{"formula": "Al2SeS", "sg": "P-6m2", "xc": "PBE+D4", "volume per atom [A^3/atom]": 22.8}
{"formula": "AlSn2", "sg": "I4/mmm", "case": "uniaxial strain ∥ [110]: -4.5%, transverse dimensions constant", "xc": "SevenNet-l3i5 (machine-learned potential)", "ΔE vs. the undeformed cell [meV atom⁻¹]": 9.173, "axial stress under uniaxial loading (tensile positive) [GPa]": -2.841}
{"formula": "K2PbSiTe4", "sg": "C2/m", "case": "+1.5% isotropic strain within the (001) plane", "xc": "r2SCAN meta-GGA", "DOS within ~0.2 eV of E_F [states/eV per atom]": 0.454}
{"formula": "Cu4S3Se", "sg": "P3m1", "xc": "GGA-PBE", "formation energy per atom [eV/atom]": -0.16}
{"formula": "Cu2SSe", "sg": "R3m", "xc": "MACE-MPA-0 (machine-learned potential)", "lowest zone-centre optic mode frequency (negative when imaginary) [cm-1]": 61.17}
{"formula": "nickeline (nickel arsenide)", "case": "external pressure of 2.5 GPa", "xc": "GGA-PBEsol", "volume per atom [A^3/atom]": 13.8, "experiment": "NiAs (P63/mmc) at ambient pressure: volume = 14.07 Å³/atom (diffraction)"}
{"formula": "NaCl-type lanthanum arsenide", "xc": "revPBE+D3(BJ)", "volume per atom [A^3/atom]": 28.4, "experiment": "volume = 28.72 Å³/atom (diffraction)"}
{"formula": "Ag3Bi2S6Sb", "sg": "P-3m1", "case": "external pressure of 3 GPa", "xc": "RPBE+D3", "computed band gap [eV]": 0.21}